Compound & Symmetry & Case & Functional & Remark & Volume [Å³/atom] & expt. \\
\hline
triclinic Ag₂ScGaSSe₃ & P1 & - & SG4 & - & 24.2 & - \\
GeSe2 & P3121 & - & r²SCAN & - & 27.4 & - \\
LuIr2 & Fd-3m & - & rMS-RPBEl & - & 17.2 & volume = 17.25 Å³/atom (diffraction) \\
AlBNP & Pmm2 & - & PET-MAD-S 1.6 (machine-learned potential) & doubtful: it relaxed to a cell whose proportions differ from the given one's by over 8% & 11.3 & - \\
rhombohedral PtSe & R3m & (0001) biaxial strain, ε = +1% & PET-OMAD-S (machine-learned potential) & - & 19.0 & - \\
tetragonal Rb₂AuCl & P4/mmm & - & HSE & - & 34.1 & - \\
tetragonal Ir₂Au & I4/mmm & - & optB88-vdW & - & 15.9 & - \\
triclinic Cs₂Hg₃Pb₂S₈ & P1̄ & - & GGA-PBEsol & - & 29.3 & - \\
orthorhombic TiGeO₄ & Cmmm & - & r²SCAN & - & 9.9 & - \\
defect chalcopyrite MnGa₂Se₄ & - & (001) biaxial strain, ε = -1.2% & HSE & - & 25.3 & unstrained MnGa2Se4 (I-4): volume = 24.76 Å³/atom (diffraction) \\
trigonal BaLa₂Se₃ & P3̄m1 & - & DFT-LDA & - & 28.8 & - \\
tetragonal TaNi₂Si₂ & I4/mmm & - & r²SCAN & - & 12.7 & - \\